Computed values

| formula | space group | case | theory | remark | calculated E_gap [eV] | measured |
|---|---|---|---|---|---|---|
| NdRe6Si2 | P4/mmm | - | r2SCAN | 4f levels left out | 0.00 | - |
| Zr3Cd | I4/mmm | no spin | r2SCAN | - | 0.00 | - |
| Ga4GeSiTe2 | I-4 | start: r²SCAN | GW (G0W0 from r2SCAN) | - | 1.41 | - |
| Bi2BaNa4 | R-3m | - | r2SCAN | - | 0.68 | - |
| PtSc6Cl10 | C2/m | - | HSE06 | - | 0.00 | - |
| Ir2CaP2 | I4/mmm | - | r2SCAN | - | 0.00 | - |
| AgMoLi2B4 | P-6m2 | - | r2SCAN | - | 0.00 | - |
| CoSrK2H5 | I4mm | - | HSE06 | - | 0.78 | - |
| PdOs2Re4C | P-6m2 | - | r2SCAN | - | 0.00 | - |
| NbLiNa2Se4 | C2 | - | r2SCAN+rVV10 | - | 1.70 | - |
| GaAlBr4 | I-42m | - | HSE06 | - | 4.37 | - |
| PbFCl-type CaBrF | P4/nmm | - | DD-r2SCANH with spin-orbit coupling | - | 8.07 | - |
| Ba4KP3 | I4/mcm | - | r2SCAN+rVV10 | - | 0.71 | - |
| BiTe | P-3m1 | - | HSE06 | - | 0.00 | - |
| BaS2 | C2/c | - | G0W0 with spin-orbit coupling | - | 3.52 | BaS2 (C2/c): band gap = 2.72 eV (nanostructure, diffuse reflectance) |
| Li6NdB3O9 | P21/c | - | r2SCAN | 4f levels left out | 5.17 | - |
| SiOHF3 | Pc | - | r2SCAN+rVV10 | - | 7.45 | - |
| InGaO3 | R3c | - | HSE06 | - | 3.43 | InGaO3 (β-Ga2O3 type, C2/m): band gap = 3.3 eV (approximate) |
| brizziite (NaSbO3) | - | - | HSE06 | - | 4.69 | band gap = 3.6 eV (ilmenite) |
| Ti2O5C2N2 | C2/m | - | HSE06 | - | 3.32 | - |
| Cs2GeI3Cl | Imm2 | - | HSE06 | - | 1.79 | - |
| SnZnCa | F-43m | - | an optimally tuned hybrid with spin-orbit coupling | - | 0.74 | - |
| CaSr3 | Pm-3m | - | r2SCAN | - | 0.00 | - |
| In2Ca3N4 | Pnnm | - | HSE06 | - | 1.66 | - |
| AlBN2 | Pmc21 | - | HSE06 | - | 5.45 | - |
| beta-AuSe | C2/m | - | rev-vdW-DF2 | - | 0.00 | band gap = 0.6 eV (α, bulk) |
| CsBrF | I4/mmm | - | HSE06 | - | 3.85 | - |
| α-AlLiSi2O6 | - | - | HSE06 | - | 7.55 | - |
| Rh3Lu2Ge | R-3m | - | r2SCAN | - | 0.00 | - |
| NbInNa2S4 | I-42m | - | HSE06 | - | 2.01 | - |
| PtRhSBr5 | P-1 | - | HSE06 | - | 1.79 | - |
| Tl2TeO3 | P3 | - | an optimally tuned hybrid with spin-orbit coupling | - | 3.61 | - |